With DFT-r2SCAN, we obtain for CsTlO2 in No. 166 a mass per unit volume of 8.37 g cm⁻³, a decomposition energy (negative if stable) of 26 meV/atom and a cohesive energy of 3.16 eV per atom.
Calculations on VWO4 in No. 109 with DFT-r2SCAN yield a net magnetic moment μ of 0.50 μ_B/atom.
With r²SCAN+rVV10, we obtain for RbTbZn2S4 in No. 164 a ΔH_f of -1.51 eV per atom.
Calculations on RhPdH3 in R3m with DFT-PBEsol yield a mass per unit volume of 9.20 g cm⁻³ and an electronic density of states at the Fermi level N(E_F) of 0.24 per eV per atom.
Calculations on Li3As in P63/mmc with DFT-r2SCAN yield a net magnetic moment μ of 0.00 μ_B/atom.
Calculations on Hg3Cd2O4 in No. 12 with DFT-r2SCAN yield a mass per unit volume of 9.84 g cm⁻³, a decomposition energy (negative if stable) of 10 meV/atom and a cohesive energy of 2.40 eV per atom.
Calculations on Li4SrBi2 in No. 166 with DFT-r2SCAN yield a mass per unit volume of 5.14 g cm⁻³, a decomposition energy (negative if stable) of -5 meV/atom and a cohesive energy of 2.61 eV per atom.
With DFT-HSE06, we obtain for NiHfS2 in No. 62 a computed electronic band gap of 0.67 eV.
Calculations on chlorine dioxide (ClO2) in No. 2 with r²SCAN+D4 yield a ΔH_f of 0.11 eV per atom.
Calculations on KAuS in No. 63 with DFT-PBE yield a computed electronic band gap of 2.09 eV.
With DFT-r2SCAN, we obtain for BiCdO2F in P21/m a ΔH_f of -1.65 eV per atom.
With r²SCAN+rVV10, we obtain for BeSe2O5 in C2 a mass per unit volume of 3.73 g cm⁻³ and a cohesive energy of 4.27 eV per atom.
With DFT-PBE, we obtain for K5Co2S6 in No. 12 a ΔH_f of -0.80 eV per atom.
With r²SCAN+rVV10, we obtain for Na2CdSnSe4 in Pc a cell volume per atom of 30.3 Å3/atom.
With DFT-PBE, we obtain for Mn3WO6 in No. 146 a mass per unit volume of 6.43 g cm⁻³, a decomposition energy (negative if stable) of 59 meV/atom and a cohesive energy of 5.57 eV per atom.
With DFT-PBE, we obtain for Be3CO2N2 in No. 115 a cell volume per atom of 6.5 Å3/atom.
Calculations on chromium(III) fluoride (CrF3) in No. 63 with r²SCAN+U yield a mass per unit volume of 3.28 g cm⁻³ and a decomposition energy (negative if stable) of 11 meV/atom. As measured, CrF3 (R-3c) has a density of 3.8 g/cm³ (288 to 298 K).
Calculations on ZnMnCl4 in I-4 with r²SCAN+U+rVV10 (remark: the magnetic order is undecided) yield a net magnetic moment μ of 0.00 μ_B/atom.
With r²SCAN+rVV10, we obtain for Cs2LiSbF6 in P4/nmm a cell volume per atom of 17.8 Å3/atom.
Calculations on LiYbAlF6 in No. 163 with PBE0 yield a computed E_g^dir of 3.75 eV, a mass per unit volume of 4.84 g cm⁻³ and a decomposition energy (negative if stable) of -19 meV/atom.
Calculations on CaGa3N3 in No. 160 with DFT-HSE06 yield a computed electronic band gap of 2.46 eV.
Calculations on Co2Be9Si in P-4m2 with DFT-r2SCAN yield a net magnetic moment μ of 0.00 μ_B/atom.
Calculations on spinel MgIn2O4 in Fd-3m (ion: Mg, by: vacancy) with the learned potential PET-MAD (on structures that it relaxed and DFT didn't) yield a MLIP energy barrier for magnesium migration via the vacancy mechanism of 0.52 eV and a Mg vacancy migration barrier for 3D diffusion (machine-learning potential) of 0.52 eV.
With DFT-r2SCAN, we obtain for SrRhF7 in No. 2 a ΔH_f of -2.49 eV per atom.
Calculations on K2PtCl3F in No. 38 with DFT-r2SCAN yield a ΔH_f of -1.76 eV per atom.
With DFT-r2SCAN, we obtain for Ti3PdAl2 in No. 166 (remark: the magnetic order is undecided) a net magnetic moment μ of 0.00 μ_B/atom.
Calculations on Li4Ir2GaPb in No. 122 with DFT-PBE yield a cell volume per atom of 15.0 Å3/atom.
Calculations on ScCr4N5 in No. 87 with r²SCAN+rVV10 yield a net magnetic moment μ of 0.00 μ_B/atom.
Calculations on AlSiN2H in No. 29 with DFT-PBE yield a net magnetic moment μ of 0.00 μ_B/atom.
Calculations on LaInGaH in P-6m2 with DFT-r2SCAN yield a modulus of rigidity of 42.8 GPa and an E-modulus of 106 GPa.
With DFT-PBE, we obtain for Li4ZnF6 in No. 5 (compare: mixture) a PBE-optimized volume of 9.89 Å3/atom and a ΔE_f (PBE) of -2.750 eV per atom.
With DFT-PBE, we obtain for La5Bi3Br in P63/mcm a cell volume per atom of 32.0 Å3/atom. In experiments on it, the volume is 31.03 Å³/atom (diffraction).